First-principles data

compound, symmetry, case, functional, remark, volume [Å3/atom], observed
CoCu, P-6m2, -1% uniaxial strain along [11-20], MEAM (force field), -, 11.6, -
trigonal LuF₃, "P3̄m1, No. 164", 12 GPa, AM05, -, 12.5, -
orthorhombic RuFe, "Cmmm, No. 65", -, PET-OMat-S (machine-learned potential), -, 13.2, -
rhombohedral TaNbSi₂, "R3̄m, No. 166", -, DFT-PBEsol, -, 16.6, -
trigonal Be₂Cd₂Se₃Te, "P3m1, No. 156", -, DFT-PBEsol, -, 23.7, -
monoclinic Li₃Fe₂F₇, "C2/c, No. 15", -, PBE+U, -, 11.4, -
Ta2NbPS10, Pmm2, at 1.5 GPa, DFT (r2SCAN), "doubtful: the cells may differ in a second way, such as a distortion that only some of them made, so their differences needn't come from the stated change", 21.5, -
monoclinic In₄AlGaSe₃S₃, "Cm, No. 8", -, SevenNet-l3i5+D3(BJ) (machine-learned potential), doubtful: it relaxed to a cell whose proportions differ from the given one's by over 8%, 22.7, -
trigonal PtBi₂, "P31m, No. 157", -, DFT (LDA), -, 25.1, PtBi2 (Pa-3): volume 25.09 Å³/atom (diffraction)
orthorhombic PtPd₂Ni₃Si₃, "Amm2, No. 38", +1.6% biaxial strain parallel to (010), PET-OMAD-S (machine-learned potential), -, 12.5, -
KAg2AsO4, I-42m, -1.5% uniaxial strain along [110], SevenNet-0 (machine-learned potential), -, 16.2, "unstrained KAg2AsO4 (I-42m): volume 15.42 Å³/atom (293 K, diffraction)"
monoclinic Bi₂CS, "Cm, No. 8", -, DFT-PBE, -, 21.9, -
rhombohedral Sr₃LaTa₃O₁₂, "R3m, No. 160", -, AM05, -, 13.0, -
monoclinic ScInGaN₃, "C2/c, No. 15", -, PET-MAD-S 1.6 (machine-learned potential), -, 11.1, -
orthorhombic Zr₂S₃Te, "Pmn2₁, No. 31", -1% biaxial strain parallel to (010), rev-vdW-DF2, -, 24.2, -
triclinic Bi₄MnFe₇O₁₈, "P1, No. 1", -, PBE+U, -, 14.2, -
Hg2SSe, P3m1, +1.2% biaxial strain in the (0001) plane, MACE-MPA-0 (machine-learned potential), -, 29.5, -
trigonal WMo₃S₇Se, "P3m1, No. 156", +2% biaxial strain parallel to (0001), GFN1-xTB (tight binding), doubtful: it relaxed to a cell whose proportions differ from the given one's by over 8%, 18.4, -
trigonal InAlAsP, "P3m1, No. 156", -, DFT-PBE, -, 24.9, -
L10 TiGa, -, -, DFT (r2SCAN), -, 15.5, -
Ga5AlN6, P3m1, -, DFT (LDA), -, 11.0, -
In6MoO12, R-3, -, SCAN, -, 12.3, -
vacancy-ordered double perovskite Cs₂PtI₆, -, +1.6% biaxial strain parallel to (111), DFT (r2SCAN), -, 44.0, unstrained Cs2PtI6 (Fm-3m): volume 40.73 Å³/atom (diffraction)
rhombohedral InSb, "R3̄m, No. 166", 2 GPa, DFT-PBEsol, -, 25.3, InSb (F-43m) at ambient pressure: volume 34.12 Å³/atom (diffraction)
hexagonal AlBAs₂, "P6̄m2, No. 187", -, PBE+D3(BJ), -, 21.3, -
rhombohedral Rb₄LiF₅, "R3̄m, No. 166", -, WC, -, 19.3, -
Fe2CoNi5, Pmmm, -, SevenNet-0 (machine-learned potential), -, 11.1, -
rock-salt LiH, -, -1.2% biaxial strain parallel to (111), DFT-PBEsol, -, 7.7, unstrained LiH (Fm-3m): volume 8.16 Å³/atom (diffraction)
trigonal InBNSb, "P3m1, No. 156", +2.4% biaxial strain parallel to (0001), PET-MAD-S 1.6 (machine-learned potential), -, 18.1, -
monoclinic Gd2O3, C2/m, -1.2% biaxial strain in the (001) plane, rigid-ion Morse (force field), -, 14.5, "unstrained Gd2O3 (Ia-3): volume 15.80 Å³/atom (293 K, diffraction)"
D019 Ti₃Ga, -, -0.75% biaxial strain parallel to (0001), PET-OMat-S (machine-learned potential), -, 16.2, unstrained Ti3Ga (P63/mmc): volume 16.54 Å³/atom (diffraction)
tetragonal Cs₂Pb₂Cl₃Br₃, "P4̄m2, No. 115", 4 GPa, PET-MAD-S 1.6 (machine-learned potential), -, 34.3, -